B2 WMo was studied in DFT-PBEsol, where its mean density of states in a window of roughly ±0.2 eV centred on EF equals 0.535 states/eV per atom, its ħω_p (directional average) equals 7.700 eV and its ⟨ρλ⟩ (orientational average) equals 6.928 10⁻¹⁶ Ω m².
Within DFT (r2SCAN), hexagonal PtPb is found to have a mean density of states in a window of roughly ±0.2 eV centred on EF of 0.462 states/eV per atom and an average band velocity magnitude at EF of 8.386 10⁵ m/s.
B2 PdCu (uniaxial [110] strain of -2%) was studied in DFT (LDA) (remark: doubtful), where its mean density of states in a window of roughly ±0.2 eV centred on EF equals 0.710 states/eV per atom.
YCu (Pm-3m) was studied in LAK, where its mean density of states in a window of roughly ±0.2 eV centred on EF equals 0.581 states/eV per atom and its average band velocity magnitude at EF equals 6.122 10⁵ m/s.
Within DFT-PBEsol, the tantalum niobium phosphide TaNbP2 (#123) is found to have a mean density of states in a window of roughly ±0.2 eV centred on EF of 0.693 states/eV per atom, an arithmetic mean of the Voigt and Reuss shear moduli of 87.63 GPa, an isotropic Young's modulus in the Voigt–Reuss–Hill (VRH) scheme of 228.2 GPa, a C11 of 307.7 GPa, a C12 of 216.1 GPa and a C13 of 51.96 GPa.
Nb (Im-3m) was studied in WC, where its mean density of states in a window of roughly ±0.2 eV centred on EF equals 1.485 states/eV per atom, its average band velocity magnitude at EF equals 5.721 10⁵ m/s, its ħω_p (directional average) equals 9.415 eV and its ⟨ρλ⟩ (orientational average) equals 3.841 10⁻¹⁶ Ω m². When it is measured, the plasma energy is 7.21 eV (from infrared Drude fit, optical) and the product of resistivity and mean free path is 3.7 10⁻¹⁶ Ω m² (the empirical constant of Goodman and Kuhn).
Within rVV10, WMoIrAg intermetallic (#25) is found to have a mean density of states in a window of roughly ±0.2 eV centred on EF of 0.733 states/eV per atom and an average band velocity magnitude at EF of 3.742 10⁵ m/s.
Within DFT (r2SCAN), B1 tantalum(IV) carbide is found to have a mean density of states in a window of roughly ±0.2 eV centred on EF of 0.304 states/eV per atom and an average band velocity magnitude at EF of 9.961 10⁵ m/s.
B2 VRu (Pm-3m) (+5.4% shear strain between [001] and [110]) was studied in DFT (r2SCAN), where its mean density of states in a window of roughly ±0.2 eV centred on EF equals 1.500 states/eV per atom, its average band velocity magnitude at EF equals 3.188 10⁵ m/s, its ħω_p (directional average) equals 6.032 eV, its ⟨ρλ⟩ (orientational average) equals 5.109 10⁻¹⁶ Ω m², its strain energy equals 13.38 meV per atom and its shear stress equals 5.730 GPa.
Within rev-vdW-DF2, D022-TiGa3 (-0.5% isotropic strain within the (001) plane) is found to have a mean density of states in a window of roughly ±0.2 eV centred on EF of 0.356 states/eV per atom, an average band velocity magnitude at EF of 5.600 10⁵ m/s, a strain energy of 0.696 meV per atom and a mean biaxial stress (tension positive) of -1.281 GPa.
Within PBE+D3(BJ), beryllium (#194) (uniaxial [0001] strain of +2.4%) is found to have a mean density of states in a window of roughly ±0.2 eV centred on EF of 0.051 states/eV per atom.
Within PBE+D3(BJ), rhombohedral Sb (R-3m) (at 0.5 GPa) (remark: doubtful) is found to have a mean density of states in a window of roughly ±0.2 eV centred on EF of 0.084 states/eV per atom.